Calculated properties

## monoclinic PbCdTe2O6 (Pm)
PBEsol results
calculated density: 7.065 g cm⁻³
nearest-neighbor distance averaged over all atoms: 2.040 Å
lattice constant a: 4.070 Å
unit cell dimension b: 5.588 Å
lattice constant c: 6.932 Å
angle β between the conventional lattice vectors a and c: 90.32 degrees

## tetragonal BiNb2Ge2Sb (P4mm)
PBEsol results
average DOS within approximately ±0.4 eV of the Fermi level: 0.298 states/eV per atom

## 9R-ZnS, (11-20) surface plane, 3.7 Å film
PBE results
electron affinity (EA): 2.99 eV
expt.: ZnS (zincblende, F-43m): electron affinity 3.9 eV

## anti-ThCr2Si2-type Ce2BiO2 (I4/mmm)
revPBE+D3(BJ) results
average DOS within approximately ±0.2 eV of the Fermi level: 0.181 states/eV per atom
spin polarization ratio near the Fermi energy: 1.41 %
largest local spin magnetic moment μ_spin: 1.027 Bohr magnetons

## hexagonal GeO2, (0001) surface plane, 13.4 Å film
HSE06@PBE results
calculated lowest direct bandgap: 5.188 eV
expt.: bulk GeO2 (hexagonal, quartz type, P3121): band gap 6.6 eV

## monoclinic PtSSe (C2/m), freestanding sheet, 1 layer
LDA results
electron affinity (EA): 4.68 eV

## rhombohedral CoNiGe2Si2 (R-3m), (11-20) surface plane, 5.8 Å film
PBE results
average DOS within approximately ±0.2 eV of the Fermi level: 0.639 states/eV per atom

## Mn3Fe4 (R-3m), (0001) surface, 5.6 Å film
PBEsol results
remark: doubtful
total magnetic moment per atom: 0.41 Bohr magnetons per atom

## Mg3P2 (Pn-3m)
rSCAN results
average volume per atom: 21.5 Å^3/atom
expt.: volume 20.75 Å³/atom (diffraction)

## monoclinic Si6CGe5 (Cm), Al_Si defect (site 3 of 6), 1 in 18
PBEsol results
remark: doubtful: it includes the strain energy of another functional's geometry
ΔE_sub: 0.34 eV

## orthorhombic TaW (Cmmm), (100) surface plane, 9.6 Å film
LDA results
nearest-neighbor distance averaged over all atoms: 2.670 Å
film thickness t from the outermost nuclear positions: 7.852 Å
shortest interatomic distance: 2.610 Å

## trigonal W2Mo2S5Se3 (P3m1), Sb_S defect (site 4 of 5), 1 in 15
r2SCAN+rVV10 results
calculated widest band gap in the vicinity of the Fermi level: 0.306 eV
calculated energy gap between occupied and unoccupied states: 0.000 eV

## AgNO3 (R3c)
r²SCAN results
calculated widest band gap in the vicinity of the Fermi level: 1.834 eV
calculated energy gap between occupied and unoccupied states: 1.834 eV

## CoAl6 (C2/m), (001) surface, 19.0 Å film
MEAM (force field) results
surface energy: 0.95 J m⁻²

## VSSe (P63mc), sheet, 2 layers
LDA results
cleaving energy: 0.40 J m⁻²

## trigonal Al5InSb6 (P31m), (10-10) surface plane, 6.5 Å film
LDA results
electron affinity (EA): 4.74 eV

## orthorhombic IrPtGeSi (Pmn21), (100) surface plane, 7.2 Å film
PBEsol results
nearest-neighbor distance averaged over all atoms: 2.374 Å
film thickness t from the outermost nuclear positions: 5.832 Å
shortest interatomic distance: 2.285 Å

## trigonal MgCdSTe (P3m1), (11-20) surface plane, 4.3 Å film
HSE06@PBE results
valence band maximum below the vacuum level: 6.64 eV

## Ca2N, film with its surfaces parallel to the (11-20) planes, about 9 Å thick
PBE results
lattice constant a: 6.251 Å
unit cell dimension b: 6.749 Å
nearest-neighbor distance averaged over all atoms: 2.284 Å
thickness between the outermost atoms: 7.132 Å

## orthorhombic AlW2 (Fmmm)
PBEsol results
average DOS within approximately ±0.2 eV of the Fermi level: 0.537 states/eV per atom
average band velocity magnitude at E_F: 5.603 10⁵ m/s

## cubic AuSn2 (Fm-3m), (111) surface plane, 15.3 Å film
LDA results
calculated band gap E_g: 0.00 eV
expt.: bulk AuSn2 (Pbca): band gap 0 eV (a metal, no gap)

## rhombohedral Li2TaNbO6 (R3), Pb_Li defect (site 1 of 2), 1 in 8
PBE results
calculated widest band gap in the vicinity of the Fermi level: 3.329 eV
calculated energy gap between occupied and unoccupied states: 0.000 eV

## trigonal ScGe2SbTe5 (P3m1)
LDA results
calculated widest band gap in the vicinity of the Fermi level: 0.466 eV
calculated energy gap between occupied and unoccupied states: 0.466 eV

## Co2GaAs (P21)
PBE results
remark: without LO-TO splitting
highest Γ-point phonon frequency: 294 1/cm